Simulation summary

[MACE-MPA-0 (machine-learned potential)] rhombohedral GaInNSb (R3m): elastic constant C44 = 23.09 GPa, Poisson's ratio (Hill average) = 0.334, longitudinal speed of sound in a polycrystal = 3.714 km/s, transverse speed of sound in a polycrystal = 1.854 km/s, elastic Debye temperature = 220.3 K
[PET-OMAD-S (machine-learned potential)] BaTiF6 (R-3m): elastic constant C44 = 16.78 GPa, Poisson's ratio (Hill average) = 0.305, longitudinal speed of sound in a polycrystal = 4.420 km/s, transverse speed of sound in a polycrystal = 2.339 km/s, elastic Debye temperature = 321.6 K
[PBEsol] fcc platinum, at 2.5 GPa: elastic constant C44 = 85.00 GPa, Poisson's ratio (Hill average) = 0.391, longitudinal speed of sound in a polycrystal = 4.279 km/s, transverse speed of sound in a polycrystal = 1.809 km/s, elastic Debye temperature = 247.4 K [experiment: Pt (Fm-3m) at ambient pressure: Poisson's ratio = 0.39 (298 K, annealed), longitudinal speed of sound = 3.96 km/s (polycrystal, 293 K), transverse speed of sound = 1.67 km/s (298 K), Debye temperature = 233 K (calorimetric); Pt (fcc, Fm-3m) at ambient pressure: C44 = 76 GPa]
[PBEsol] cubic InAgAu (F-43m): elastic constant C44 = 2.03 GPa, Poisson's ratio (Hill average) = 0.490, longitudinal speed of sound in a polycrystal = 2.906 km/s, transverse speed of sound in a polycrystal = 0.408 km/s, elastic Debye temperature = 49.97 K